DFT results

Q: What does PET-OMat-S (machine-learned potential) give for TaNi2Si2 in I4/mmm?
A: The volume is 12.9 Å³/atom.

Task: estimate the r²SCAN+D3(BJ)-ATM+SOC result for HfTaGe in Ima2.
Answer: volume 17.7 Å³/atom

Experiment gives unstrained MoN (P63mc) a volume of 10.01 Å³/atom (diffraction).
Task: estimate the DFT (r2SCAN) result for molybdenum mononitride in No. 194 (+0.5% [0001] uniaxial strain).
Answer: volume 10.0 Å³/atom

Task: estimate the DFT (PBEsol) result for ZnCdMg2Se4 in No. 25.
Answer: volume 25.6 Å³/atom

Q: What does revTPSS give for Co3Ni in Pm-3m (at 1.5 GPa)?
A: The volume is 10.4 Å³/atom.

Experiment gives MgF2 (P42/mnm) a volume of 10.73 Å³/atom (diffraction).
Q: What does DFT (r2SCAN) give for rutile magnesium fluoride in No. 136?
A: The volume is 10.8 Å³/atom.

Q: What does PBEsol+U give for Zn2SnK2Te4 in No. 12?
A: The volume is 31.7 Å³/atom.

Q: What does PET-MAD-S 1.6 (machine-learned potential) give for MgSr2Sb2 in No. 36 (-1.6% [001] uniaxial strain)?
A: The volume is 33.8 Å³/atom.

Task: estimate the PET-OMAD-S (machine-learned potential) result for Al4As3Sb in No. 115.
Answer: volume 24.4 Å³/atom

Task: estimate the DFT (r2SCAN) result for NbTi3C2 in No. 166.
Answer: volume 13.4 Å³/atom

Task: estimate the SevenNet-0+D3(BJ) (machine-learned potential) result for Ca4PBiBr2 in No. 10.
Answer: volume 28.7 Å³/atom

Q: What does r²SCAN+D3(BJ) give for Sn3PtS6Se2 in P3m1 (+2.4% uniaxial strain along [11-20])?
A: The volume is 23.1 Å³/atom.

Experiment gives unstrained Al2Se3 (Cc) a volume of 24.63 Å³/atom (diffraction).
Q: What does PBEsol+D3(BJ) give for aluminum selenide in No. 9 (+2% (001) biaxial strain)?
A: The volume is 24.1 Å³/atom.

As measured, BaAl2Si2O8 (P21/c) has a volume of 14.35 Å³/atom (diffraction).
Q: What does rigid-ion Morse (force field) give for BaAl2Si2O8 in P-3?
A: The volume is 14.3 Å³/atom.

Q: What does PET-OMat-S (machine-learned potential) give for PbTi2 in No. 194?
A: The volume is 19.3 Å³/atom.

Q: What does r²SCAN+D3(BJ)-ATM give for In7As2Bi5 in R3m?
A: The volume is 35.1 Å³/atom.